First-principles data

According to PBE+D4, Rb2TeO3 [C2/m] (+2% biaxial strain in the (010) plane) has a calculated band gap of 3.56 eV.
According to PBE, orthorhombic NbV<sub>2</sub>TiO<sub>8</sub> [Pmmm, No. 47] (uniaxial strain ∥ [100]: +1.6%, transverse dimensions constant) has a calculated band gap of 0.00 eV.
According to PBEsol, tetragonal WHf [P4/mmm, No. 123] (lattice fixed to that of TiW) has a mean nearest-neighbour (NN) spacing of 2.643 Å and a ⟨d<sub>NN</sub>⟩ (Hf site, 12-fold coordination) of 2.850 Å.
According to CHGNet 0.3.0 (machine-learned potential), hexagonal SnCu<sub>3</sub> [P6<sub>3</sub>/mmc, No. 194] has an atomic volume of 14.5 Å³/atom. When SnCu3 (Cmcm) is measured, the volume is 14.29 Å³/atom (293 K, diffraction).